DFT results

chalcopyrite CuInSe2 (I-42d), (110) surface, 8.2 Å film by GGA-PBEsol => theoretical band gap 0.66 eV; vs lab value: bulk CuInSe2 (I-42d): band gap 1.04 eV (298 K)
BiSb3Te6 (No. 8) by PBE+D3 (remark: doubtful: so small a gap may close between the k-points) => theoretical band gap 0.03 eV; vs lab value: BiSb3Te6 (alloy, R-3m): band gap 0.17 eV (FTIR absorption edge)
LiZn (Pm-3m), (110) surface, 8.6 Å film by GGA-PBEsol => theoretical band gap 0.00 eV
InAgYNa (No. 99) by r²SCAN => theoretical band gap 0.00 eV